Simulation summary

At the PBE0 level, barium manganese tetrafluoride (BaMnF4) (space group #36) shows a m_spin(Mn) of 4.22 μB. In the lab, BaMnF4 (Cmc21) shows an ordered moment of 4.8 μB (for Mn, neutron diffraction).
According to HSE06, 1T-palladium ditelluride has a lattice parameter a of 4.081 Å and a unit-cell edge length c of 5.170 Å. As measured, PdTe2 (P-3m1) has a = 4.037, c = 5.126 Å (Cd(OH)2 type, 293 K, X-ray powder diffraction).
According to PBE0, L12 trinickel silicide has an isotropic modulus of rigidity of 114 GPa, a polycrystalline Young's modulus E of 295 GPa, an isotropic Poisson's ratio of 0.294, an elastic modulus C11 of 348 GPa, an elastic modulus C12 of 184 GPa and an elastic modulus C13 of 184 GPa. When it is measured, the Young's modulus is 139.3 GPa.
According to HSE06+D3, MnNb2O6 (space group Pbcn) (remark: D3 may have made this false; of the electrons alone, at long wavelengths) has a refractive index (RI) of 2.20 and a n_max − n_min of 0.101.
According to RPBE, ε-tellurium(IV) iodide (remark: it relaxed far from the starting structure) has a cell volume per atom of 70.2 Å³/atom.
At the r2SCAN0 level, Fe2MnGa (space group #225) shows a m_spin(Fe) of 3.30 μB and a m_spin(Mn) of 4.20 μB.
According to BEEF-vdW, tetragonal dimanganese boride has a lattice parameter a of 5.087 Å and a unit-cell edge length c of 4.186 Å. As measured, it has a = 5.148, c = 4.208 Å (CuAl2 type, X-ray diffraction).
According to r2SCAN+rVV10, corrected for spin-orbit coupling, Hf2SnC MAX phase (space group P63/mmc) has a ΔEf of -0.88 eV atom⁻¹.